Simulation summary

- CdAsP (I2_12_12_1, #24): r²SCAN formation energy -0.15 eV/atom
- Nb3O (R-3c): r²SCAN formation energy -0.97 eV/atom
- NaCl-type PaN: GGA-PBEsol formation energy -1.75 eV/atom
- Tm3RhO6 (R-3, #148): r²SCAN formation energy -3.24 eV/atom
- Fe2TiSi (Fm-3m): r²SCAN formation energy -0.53 eV/atom
- Gd2CuO4 (I4/mmm): r²SCAN formation energy -2.88 eV/atom
- BaSrAl4O8 (P2_1, #4): r²SCAN formation energy -3.32 eV/atom
- ZrTi2Bi (P4_2/mmc, #131): r²SCAN formation energy -0.17 eV/atom
- Na3BiO4 (P2/c, #13): r²SCAN formation energy -1.53 eV/atom [experiment: formation enthalpy -288 kcal/mol (298 K)]
- AlSiSe3 (P-31m, #162): r2SCAN+rVV10 formation energy -0.72 eV/atom
- Fe4Al3Ge (Pmmm, #47): r²SCAN formation energy -0.14 eV/atom
- ErGaO3 (P63cm): HSE formation energy -2.89 eV/atom
- MnCrF5 (C2/c, #15): r2SCAN+U formation energy -2.99 eV/atom
- Sc4Fe4Ge7 (I4/mmm, #139): r²SCAN formation energy -0.52 eV/atom
- Lu2NiRhO6 (P2_1/c, #14): HSE formation energy -2.37 eV/atom
- CaSc2Te4 (P2/m, #10): r2SCAN+rVV10 formation energy -1.56 eV/atom
- MgNiAs2O6 (P1, #1): r2SCAN+U formation energy -1.74 eV/atom
- Heusler Co2NbAl (Fm-3m): r²SCAN formation energy -0.46 eV/atom
- Na2BeB2O5 (C2/c, #15): r²SCAN formation energy -2.56 eV/atom
- Ag3SbTe3 (Pnma, #62): r2SCAN+D4 formation energy -0.07 eV/atom
- Ca6HfSe8 (Fm-3m): r2SCAN+rVV10 formation energy -2.17 eV/atom
- BaCaFe4O7 (Cc): r2SCAN+U formation energy -2.10 eV/atom
- Sr2FeN2 (P-1, #2): r²SCAN formation energy -0.74 eV/atom
- Y2SiTe (R-3m, #166): r2SCAN+rVV10 formation energy -1.31 eV/atom
- Nb3Zn3N (Fd-3m, #227): r²SCAN formation energy -0.61 eV/atom
- Ba2BiNbO6 (R-3): r2SCAN+rVV10 formation energy -2.76 eV/atom
- Ag2ZnSiTe4 (I-42m, #121): r²SCAN formation energy -0.20 eV/atom
- Li2Mg3Si2 (R3m, #160): r²SCAN formation energy -0.24 eV/atom
- Al4CO4 (Cmc2_1, #36): SCAN formation energy -2.55 eV/atom [experiment: formation enthalpy -2303 kJ/mol, or -2.652 eV/atom (powder, 298.15 K, vapour pressure measurements)]
- CoSeS (P2_13, #198): r²SCAN formation energy -0.38 eV/atom
- Sr2CaP2 (Pnma, #62): LAK formation energy -1.18 eV/atom
- antiperovskite Mn3PdN (Pm-3m, #221): r²SCAN formation energy -0.55 eV/atom